Computed values

crystal; space group; case; functional; remark; result; measured
Co3BSn; Pm-3m; -; MACE-MPA-0 (machine-learned potential); -; enthalpy of formation -0.1 eV atom⁻¹; -
KLaHf2O6; P4/mmm; on the lattice of KLaTi2O6; MACE-MPA-0 (machine-learned potential); -; "elastic tensor component C44 76.19 GPa; Voigt-Reuss-Hill Poisson ratio ν_VRH 0.334; polycrystalline longitudinal elastic wave velocity v_l 7.237 km s⁻¹; shear sound speed (polycrystalline) 3.614 km s⁻¹; Debye temperature from elastic constants 524.3 K"; -
α-MnMoO4-type chromium orthovanadate; -; external pressure of 4.5 GPa; HSE06; -; largest atomic spin magnetic moment 2.809 μB; CrVO4 (CrVO4 type, Cmcm) at ambient pressure: ordered moment 2.1 μB (for Cr, neutron diffraction)
87R-SiC; R3m; +2.4% biaxial strain in the (11-20) plane; PET-OMat-S+D3(BJ) (machine-learned potential); -; average volume per atom 11 Å3/atom; unstrained SiC (R3m): volume 10.34 Å³/atom (diffraction)
ZnMoO4; C2/c; -; HISS; -; m_e* 3.07 m₀; -
monoclinic CuGeO₅Sn; C2/c, No. 15; -; PBEsol+SOC; -; total magnetic moment per atom 0.1 μB/atom; -
monoclinic Al₂GeSb₂SnTe₈; Pm, No. 6; -; vdW-DF2; doubtful: the gap is so narrow that the bands may be crossed or inverted; calculated VBM–CBM gap 0.1 eV; -
orthorhombic Cu₃TaTi₂; Cmmm, No. 65; -; PBEsol; -; average volume per atom 14 Å3/atom; -
CuPtAl12; R-3; -; HSE06; doubtful: it includes the strain energy of another functional's geometry; enthalpy of formation -0.2 eV atom⁻¹; -
rhombohedral Co₈Mn₄Pb₃Si; R3̄m, No. 166; -; PET-OMat-S (machine-learned potential); -; "elastic tensor component C44 66.70 GPa; Voigt-Reuss-Hill Poisson ratio ν_VRH 0.308; polycrystalline longitudinal elastic wave velocity v_l 4.889 km s⁻¹; shear sound speed (polycrystalline) 2.575 km s⁻¹; Debye temperature from elastic constants 361.0 K"; -
monoclinic Cd₈Mg₂S₆Se₃Te; Pm, No. 6; external pressure of 6 GPa; PBEsol; -; m_e* 0.13 m₀; -
trigonal HfSe₂Te₂Ti; P3̄m1, No. 164; -; HSE06+D3(BJ); doubtful: it includes the strain energy of another functional's geometry; enthalpy of formation -1.1 eV atom⁻¹; -